Computed values

[rev-vdW-DF2] 1T-NbS2, -1.2% uniaxial strain along [1-100]: electronic density of states near the Fermi level (within about 0.2 eV) = 0.549 states/eV per atom, mean Fermi speed = 4.761 10⁵ m/s, E(ε) − E(0) = 1.358 meV atom⁻¹, uniaxial normal stress (compression negative) = -1.906 GPa
[r²SCAN] Pb5S2SeTe2 (space group I4mm), +2.4% biaxial strain in the (110) plane, other dimensions held: hole effective mass (harmonic mean over directions) = 0.444 m_0, E(ε) − E(0) = 9.994 meV atom⁻¹, average in-plane stress (tensile positive) = 2.031 GPa
[PBEsol] TaNbMn2Ni4 (space group P4/mmm), -0.5% uniaxial strain along [001]: cell volume per atom = 12.2 Å³ per atom
[r²SCAN] BaCrS2O8 (space group R-3): cell volume per atom = 12.9 Å³ per atom
[PBEsol] Ta5Mn4Co (space group P4/mmm): degree of spin polarisation around EF = 14.22 %
[rigid-ion Morse (force field)] Ba2SrTi3O9 (space group Cm) (remark: doubtful): cell volume per atom = 12.6 Å³ per atom
[PBEsol] Mn2FeCoP4 (space group I-4): theoretical electronic band gap = 0.00 eV
[PBEsol] ErTi2Ga4 (space group I4/mmm), +0.5% biaxial strain in the (001) plane: net spin moment = 0.37 Bohr magnetons per atom; vs measured: unstrained ErTi2Ga4 (I4/mmm): saturation moment per atom = 1.286 μB (magnetisation)
[r²SCAN] Ti2Ir2Co2CdGa (space group P-4m2) (remark: doubtful: the run may have ended in a false, metastable or unconverged electronic or spin state): electronic density of states near the Fermi level (within about 0.2 eV) = 0.397 states/eV per atom, GH = 87.78 GPa, Young's modulus (Voigt–Reuss–Hill average) = 231.3 GPa, elastic modulus C11 = 310.4 GPa, elastic modulus C12 = 137.9 GPa, elastic modulus C13 = 183.2 GPa
[PET-OMat-S (machine-learned potential)] Co2TiSi2 (space group I4/mmm): GH = 74.62 GPa, Young's modulus (Voigt–Reuss–Hill average) = 195.9 GPa, elastic modulus C11 = 248.8 GPa, elastic modulus C12 = 135.7 GPa, elastic modulus C13 = 124.9 GPa, elastic modulus C33 = 302.1 GPa
[PET-MAD-S 1.6 (machine-learned potential)] ordered YTe0.5S0.5 (space group P63/mmc): lowest ω_opt(Γ) (< 0 if imaginary) = 74.13 cm-1
[GFN1-xTB (tight binding)] B6NP4As (space group P3m1), at 2.5 GPa: cell volume per atom = 11.0 Å³ per atom